First-principles data

With HSEsol, we obtain for MgTa2O6 (P42/mnm) an E_form of -3.04 eV atom⁻¹.
Calculations on LiH (Fm-3m) with B3LYP yield an E_form of -0.53 eV atom⁻¹. In experiments on it, the formation enthalpy is -91 kJ/mol, or -0.472 eV/atom (NaCl type, 298 K).
Calculations on B2 NiAl (Pm-3m) with r2SCAN+rVV10 yield an E_form of -0.67 eV atom⁻¹. When it is measured, the formation enthalpy is -120 kJ/mol, or -0.61 eV/atom (B2).
Calculations on Co2SiO4 (Pnma) with vdW-DF2 yield an E_form of -1.81 eV atom⁻¹. Measurements on it find a formation enthalpy of -1406.7 kJ/mol (olivine, 298.15 K).
Calculations on A15 Mo3Si with BLYP yield an E_form of -0.15 eV atom⁻¹. In the lab, it shows a formation enthalpy of -116.5 kJ/mol, or -0.3019 eV/atom (cubic).
Calculations on C15 ZrV2 with HSEsol yield an E_form of -0.01 eV atom⁻¹.
Calculations on Re2O7 (P212121) with revPBE (remark: it relaxed far from the starting structure) yield an E_form of -1.49 eV atom⁻¹. As measured, Re2O7 (P212121) has a formation enthalpy of -1263 kJ/mol (298 K).
Calculations on D024 ZrPd3 (P63/mmc) with PBEsol yield an E_form of -0.86 eV atom⁻¹. Experimentally, ZrPd3 (P63/mmc) has a formation enthalpy of -338 kJ/mol.
With B3LYP, we obtain for K3Nb2AsSe11 (Cc) (remark: it relaxed far from the starting structure) an E_form of -0.85 eV atom⁻¹.
Calculations on Pd2ZrIn (Fm-3m) with B3LYP yield an E_form of -0.79 eV atom⁻¹.
Calculations on gahnite (ZnAl2O4) with RPBE yield an E_form of -2.42 eV atom⁻¹. Measurements on ZnAl2O4 (Fd-3m) find a formation enthalpy of -2071 kJ/mol (298 K).
With LDA, we obtain for stibnite (Sb2S3) an E_form of -0.31 eV atom⁻¹. Experimentally, Sb2S3 (Pnma) has a formation enthalpy of -158 kJ/mol (orthorhombic).